AgAsSe₂ [R-3m], using the r²SCAN-relaxed structure by r2SCAN with spin-orbit coupling -> calculated energy band gap 0.1 eV; vs lab value: AgAsSe2 (rocksalt (B1), Fm-3m): band gap 0.9 eV
rocksalt indium monotelluride by r2SCAN+D4 -> ΔH_f -0.4 eV atom⁻¹; vs lab value: InTe (I4/mcm): formation enthalpy -71.2 kJ/mol (298.15 K, direct synthesis in a calorimetric bomb)
K₂Mn(SO₄)₂·2H₂O [P-1] by MS2 -> cell volume per atom 12 Å³/atom; vs lab value: volume 11.94 Å³/atom (diffraction)
pyrite-type ruthenium disulphide [Pa-3] by r2SCAN -> unit-cell edge length a 5.632 Å; vs lab value: a = 5.61 Å (laurite)